PbSi5Ge6 (P3m1)
functional: r²SCAN
density of states within about 0.4 eV of the Fermi energy: 0.107 states/eV per atom

BaLiAgGeSe4 (I-4), +3% uniaxial strain along [001]
functional: HSE06@PBE
calculated min. direct gap: 1.569 eV

ordered WS1.75Se0.25 (P3m1), -3% uniaxial strain along [11-20]
functional: rev-vdW-DF2
remark: doubtful
average electron effective mass: 0.55 m_e

VWSSe3 (P3m1), +3% biaxial strain in the (0001) plane
functional: PBE+D3(BJ)
net magnetic moment μ: 0.15 μB per atom

ordered Ba0.5Ca0.5SnO3 (P4/mmm)
functional: PBEsol
GH: 87.61 GPa
Young's modulus (Voigt–Reuss–Hill average): 221.5 GPa
C11: 296.9 GPa
C12: 91.30 GPa
C13: 82.34 GPa

L10 PtZn
functional: PBEsol
formation energy per atom: -0.56 eV/atom

YTiO3 (R3c)
functional: LDA
remark: without LO-TO splitting
highest Γ-point phonon frequency: 582 1/cm
measured: YTiO3 (Pnma): highest zone-centre phonon 650 cm⁻¹ (single crystal, 80 K, polarized Raman scattering)

4H-SiC, started as P63mc (form 1)
functional: PBE+D3(BJ)
average volume per atom: 10.3 Å3/atom
measured: SiC (R3m): volume 10.33 Å³/atom (diffraction)

Ruddlesden-Popper Ba2RuO4
functional: PBE
ρ: 6.645 g/cm3
mean nearest-neighbor separation: 2.239 Å
cell parameter a: 4.021 Å
unit-cell edge length c: 13.59 Å
mean bond length between the Ba site and its 9 nearest neighbours: 2.821 Å
measured: a = 3.99, c = 13.43 Å (powder, X-ray diffraction)

Sr3Al2Sn2 (Immm), +4.5% biaxial strain in the (001) plane
functional: MACE-MPA-0 (machine-learned potential)
average volume per atom: 33.7 Å3/atom
measured: unstrained Sr3Al2Sn2 (Immm): volume 31.21 Å³/atom (diffraction)

Pd8GeSi7 (Cm)
functional: PBEsol
density of states within about 0.4 eV of the Fermi energy: 0.272 states/eV per atom

NbO2, isolated sheet
functional: PBE
electron work function: 7.40 eV

PtNi3GeSi3 (Pm), +3% biaxial strain in the (010) plane
functional: PBEsol
density of states within about 0.2 eV of the Fermi energy: 0.351 states/eV per atom
strain energy Es: 11.78 meV/atom
average in-plane stress (tensile positive): 3.973 GPa

PtSeTe (P3m1), at 1.5 GPa
functional: PBE+D3(BJ)
density of states within about 0.2 eV of the Fermi energy: 0.337 states/eV per atom
mean magnitude of the group velocity on the Fermi surface: 5.299 10⁵ m/s

CaPbHf2O6 (Pmm2)
functional: PBEsol
ρ: 8.321 g/cm3
mean nearest-neighbor separation: 2.113 Å
cell parameter a: 4.069 Å
unit-cell parameter b: 8.165 Å
unit-cell edge length c: 4.206 Å
mean bond length between the Ca site and its 12 nearest neighbours: 2.876 Å

SrZn2Sb2 (P-3m1), +3% uniaxial strain along [11-20], other dimensions held
functional: r²SCAN
remark: doubtful
density of states within about 0.2 eV of the Fermi energy: 0.025 states/eV per atom